Simulation summary

As1 In6 Sb5 (space group P-4m2) by DFT (PBE) => calculated band gap Eg 0.00 eV
Al2 Ga1 P3 (space group I-4m2) by PET-MAD-S 1.6 (machine-learned potential) => bulk elastic modulus 80 GPa
ordered AgGa0.5Al0.5O2 (space group P-3m1) by DFT (PBE) => density 6.548 g/cm^3, average nearest-neighbor distance 2.017 Å, unit cell dimension a 2.976 Å, unit-cell edge length c 12.45 Å, average distance from the Ag site to its 2 nearest neighbors 2.121 Å
Ca2 Fe1 Nb1 O6 (space group P4/mmm) by DFT (PBEsol) => cell volume per atom 11.6 Å³ per atom
Te1 Zn1 by PET-MAD-S 1.6 (machine-learned potential) => G_Hill 24.03 GPa, E_Hill 61.63 GPa, C11 67.92 GPa, C12 36.83 GPa, C44 32.18 GPa; vs measured: shear modulus 23 GPa (polycrystal, 298 K), Young's modulus 61.1 GPa, C11 71.3 GPa (cubic), C12 40.8 GPa (zincblende, 298 K), C44 31.1 GPa (cubic, single crystal, 298 K)
stannite-type Cu2FeSnSe4, -0.5% uniaxial strain along [110] by DFT (PBEsol) => unit cell dimension a 5.658 Å, unit-cell edge length c 11.12 Å, density 5.760 g/cm^3, average nearest-neighbor distance 2.402 Å, smallest first-neighbour distance of tin 2.635 Å, d_max from Sn to its first coordination shell 2.639 Å; vs measured: unstrained Cu2FeSnSe4 (I-42m): a = 5.705 Å; unstrained Cu2FeSnSe4 (tetragonal, I-42m): density 5.6 g/cm³
Al2 C1 Hf4 N1 (space group P-3m1) by PET-MAD-S 1.6 (machine-learned potential) => C44 122.8 GPa
Nb1 Ti1 (space group Cmmm) by rev-vdW-DF2 => D(E) averaged from about 0.2 eV below to about 0.2 eV above EF 1.619 states/eV per atom, mean Fermi speed 3.883 10⁵ m/s
Ni4SiGeO8 (space group F-43m), -3% biaxial strain in the (001) plane by DFT-LDA => largest on-site spin moment 1.527 μ_B
C1 V1 (space group P63/mmc), started as NiAs type by PET-MAD-S 1.6 (machine-learned potential) => energy relative to the rock-salt phase 190.8 meV/atom
Cl1 H2 Y1 (space group P6/mmm) by DFT (PBE) => formation energy per atom -1.09 eV atom⁻¹
ordered GeS0.5Se0.25Te0.25 (space group Cm), +1.5% uniaxial strain along [001] by DFT (PBEsol) => cell volume per atom 22.0 Å³ per atom
ordered Ga0.5Al0.5As0.5Sb0.5 (space group R3m) by DFT (PBE) => formation energy per atom -0.28 eV atom⁻¹
Bi2 Fe1 Se4, 2D slab, +1.5% biaxial strain in its plane by MACE-MPA-0 (machine-learned potential) => total energy per atom referenced to zero strain 2.851 meV/atom, mean normal membrane stress (tension positive) 1.512 N/m
Sr3Zr3In2C2 (space group P-4m2) by r2SCAN meta-GGA => unit cell dimension a 4.877 Å, unit-cell edge length c 10.04 Å, density 5.494 g/cm^3, average nearest-neighbor distance 2.595 Å
ordered WSe0.5Te1.5, 2D slab by MS2 (remark: doubtful) => ionization potential (IP) 5.04 eV
WMoS2Se2 (space group P-6m2), at 4 GPa by GFN1-xTB (tight binding) => cell volume per atom 17.1 Å³ per atom
Ti2Fe4PbC (space group R-3m) by PET-OMat-S (machine-learned potential) (remark: without LO-TO splitting) => highest optical phonon frequency at Γ 717 cm⁻¹
As1 B3 Sb2 (space group Imm2), +1.5% biaxial strain in the (001) plane, other dimensions held by MACE-MPA-0 (machine-learned potential) => total energy per atom referenced to zero strain 5.798 meV/atom, mean in-plane stress (negative in compression) 3.538 GPa
FeMn3O7 (space group R-3) by PBE+U => largest on-site spin moment 4.160 μ_B
ordered In0.5Ga0.5BN2 (space group R3m) by PET-OMAD-S (machine-learned potential) (remark: without LO-TO splitting) => highest optical phonon frequency at Γ 1154 cm⁻¹
B2 MnPd (space group Pm-3m) by SCAN => net magnetization 0.00 μB per atom
Ba2 Nb1 O6 Sc1 (space group P4/mmm), +1% uniaxial strain along [110] by r2SCAN meta-GGA => mean transverse strain ε_trans -0.241 %
Au1 K1 Li2 O2 (space group I4mm), +0.5% uniaxial strain along [110] by DFT (PBE) => unit cell dimension a 3.937 Å, unit-cell edge length c 11.59 Å, density 5.211 g/cm^3, average nearest-neighbor distance 2.124 Å, smallest first-neighbour distance of oxygen 2.017 Å, d_max from O to its first coordination shell 2.305 Å
Ge1 O4 Ti1 (space group P-4m2), at 8 GPa by DFT (PBE) => calculated direct band gap 2.083 eV
ScGaO3 (space group P63/mmc) by DFT-LDA => formation energy per atom -3.03 eV atom⁻¹
ordered AlP0.5Sb0.5 (space group R3m), -1% uniaxial strain along [0001] by DFT (PBE) => mean transverse strain ε_trans 0.216 %
GeSiC2 (space group P3m1) by GW (G0W0 from PBEsol) => calculated band gap Eg 3.07 eV
Si5C3 (space group P-43m), +3% biaxial strain in the (001) plane by PET-OMat-S (machine-learned potential) => min. optical phonon freq. at Γ (imag. as negative) 253.8 cm⁻¹
4H-ZnS, -3% biaxial strain in the (0001) plane by DFT (PBE) => total energy per atom referenced to zero strain 18.02 meV/atom, mean in-plane stress (negative in compression) -4.772 GPa
Al1 Li1 Nb2 O6 (space group Pmm2), at 6 GPa by r2SCAN meta-GGA => unit cell dimension a 2.935 Å, cell parameter along the b axis 9.438 Å, unit-cell edge length c 3.961 Å, density 4.778 g/cm^3, average nearest-neighbor distance 1.842 Å, smallest first-neighbour distance of lithium 2.150 Å
Al1 Ga1 In4 N6 (space group P3m1) by PET-MAD-S 1.6 (machine-learned potential) => cell volume per atom 14.0 Å³ per atom